First-principles data

Formula; Symmetry; Case; Method; Remark; Highest optical phonon frequency at Γ [1/cm]; measured
Al₂PAs; P-4m2; -; PET-OMAD-S (machine-learned potential); without LO-TO splitting; 409; -
In₃P₂Sb; I-4m2; at 3 GPa; GGA-PBEsol; without LO-TO splitting; 318; In3P2Sb (alloy, F-43m): highest zone-centre phonon 295 cm⁻¹ (film, room-temperature Raman scattering)
KNaVF6; F-43m; -; MACE-MPA-0 (machine-learned potential); without LO-TO splitting; 603; -
antiperovskite Cr₃GaN; -; -3.6% biaxial strain in the (001) plane; r²SCAN; without LO-TO splitting; 859; -
NbTaW₂Mo₄; R-3m; -; PET-OMat-S (machine-learned potential); without LO-TO splitting; 246; -
LaSnPt2; P4/mmm; -; PET-MAD-S 1.6 (machine-learned potential); without LO-TO splitting; 145; -
Hg₅Se₄Te; I-4m2; +2% uniaxial strain along [001]; GGA-PBEsol; without LO-TO splitting; 162; -
MoTe₂; -; atomically thin sheet, +1.6% uniaxial strain in its plane, at right angles to a shortest lattice vector; GGA-PBE; without LO-TO splitting; 285; -
Pb₂SSe; P4/mmm; +1% uniaxial strain along [001]; MACE-MPA-0 (machine-learned potential); without LO-TO splitting; 85; -
Sr₂ZrPbO₆; P4/mmm; -; SevenNet-l3i5 (machine-learned potential); without LO-TO splitting; 739; -
1T-TiTe₂; P-3m1; -; rVV10; without LO-TO splitting; 249; -
Ge₃Sn₃N₈; P-6; -; PET-OMat-S (machine-learned potential); without LO-TO splitting; 811; -
antifluorite Li₂Te; -; -; MACE-MPA-0 (machine-learned potential); without LO-TO splitting; 294; -
WTiO4; Cmmm; -; PET-MAD-S 1.6 (machine-learned potential); without LO-TO splitting; 694; -
Si3Sn; P-4m2; +1.6% biaxial strain in the (001) plane, other dimensions held; GGA-PBE; without LO-TO splitting; 426; -
In₂AlAs₂Sb; P3m1; -0.8% biaxial strain in the (0001) plane; MACE-MPA-0 (machine-learned potential); without LO-TO splitting; 321; -